Simulation summary

Co9Cu (Amm2) by DFT-PBEsol → magnetization M 1.45 μB per atom
Co2AgCu (P-6m2), in the Co2AgAl lattice by optB88-vdW → magnetization M 0.82 μB per atom
V2TaMoP4 (P-6m2), (0001) plane strained biaxially by -2% by PET-MAD-S 1.6 (machine-learned potential) → volume 13.8 Å^3/atom
ZrSnSSe3 (P3m1) by GW (G0W0 from PBE) → theoretical lowest direct band-gap energy E_dir 1.452 eV
ordered Ga0.5Al0.5N (P3m1) by HSE06+D3(BJ) → theoretical electronic band gap 4.07 eV
ordered Al0.5Ga0.5As0.5P0.5 (Pmm2), (010) plane strained biaxially by -1.2% by PET-OMAD-S (machine-learned potential) → energy difference ΔE with respect to the unstrained lattice 2.988 meV atom⁻¹, average in-plane stress (σxx + σyy)/2 (tensile > 0) -1.850 GPa
HfSnGe2O8 (Cmm2), (001) plane strained biaxially by +2.25% by DFT-PBEsol → a-axis lattice constant 6.645 angstrom, unit-cell edge length b 6.684 angstrom, c 6.043 angstrom, calculated density 7.058 g cm⁻³, nearest-neighbor distance averaged over all atoms 1.932 angstrom, shortest Ge–neighbor distance in the first coordination shell 1.896 angstrom
CrNbCN (R3m) by DFT-PBEsol → unscreened plasma frequency along c 3.531 eV, directionally averaged resistivity–mean free path product 12.54 10⁻¹⁶ Ω m², resistivity–mean free path product in the basal plane 10.88 10⁻¹⁶ Ω m², c-axis resistivity–mean free path product 18.02 10⁻¹⁶ Ω m²
LiAc4HgGe2 (R-3m) by PET-OMat-S (machine-learned potential) → formation enthalpy -0.42 eV atom⁻¹
wurtzite BeO (P6_3mc), (0001) plane strained biaxially by -0.5% by DFT (LDA) → volume 6.6 Å^3/atom [experimental value: unstrained BeO (P63mc): volume = 6.90 Å³/atom (diffraction)]
bct Si (I4/mmm) by DFT-PBEsol → min. optical phonon freq. at Γ (imag. as negative) 133.1 1/cm
CdHgS2 (R3m), +2.4% biaxial strain in the (0001) plane by revPBE → theoretical electronic band gap 0.18 eV
TaP (I41md) by WC → volume 15.6 Å^3/atom
Pt8GeSi7 (Pm) by DFT-PBEsol (remark: doubtful: it includes the strain energy of another functional's geometry) → formation enthalpy -0.70 eV atom⁻¹
TaV3O8 (Cmmm), +1.6% biaxial strain in the (100) plane by DFT-PBEsol → magnetization M 0.33 μB per atom
ScGaAlN3 (I4mm) by DFT-PBE (remark: doubtful) → CBM effective mass 0.27 m_0
Li2MnO3 (C2/m) by DFT (LDA) (remark: not the ground state; doubtful: it relaxed to a cell whose proportions differ from the given one's by over 8%) → highest spin moment of any atom 1.578 Bohr magnetons [experimental value: Li2MnO3 (monoclinic layered honeycomb, C2/m): ordered moment = 2.29 μB (single crystal, for Mn, 10 K, single-crystal neutron diffraction)]
Ga3AlIn2N6 (P31m), [1-100] axis strained uniaxially by +1.5% by PW91 → CBM effective mass 0.14 m_0
CaPdBr6 (R-3) by RPBE → Hill shear modulus 8.02 GPa, Young's modulus (Voigt–Reuss–Hill average) 21.30 GPa, second-order elastic constant C11 28.57 GPa, second-order elastic constant C12 10.95 GPa, second-order elastic constant C13 19.38 GPa
ZnSiN2 (R3m) by DFT-PBEsol → volume 10.5 Å^3/atom
Ca3BiTaO7 (I4mm), at 0.5 gigapascals by PBE+D3(BJ) → change in cell volume -1.228 %
Heusler Co2FeSn (Fm-3m) by PET-OMat-S (machine-learned potential) → vL (polycrystal) 4.882 km/s, isotropic aggregate VS 2.244 km/s, Debye temperature from elastic constants 316.7 K
Sc2O3 (Pna2_1) by r2SCAN+SOC (remark: doubtful) → CBM effective mass 7.31 m_0
Ir2AlSi2 (P-3m1) by MACE-MPA-0 (machine-learned potential) → min. optical phonon freq. at Γ (imag. as negative) 106.8 1/cm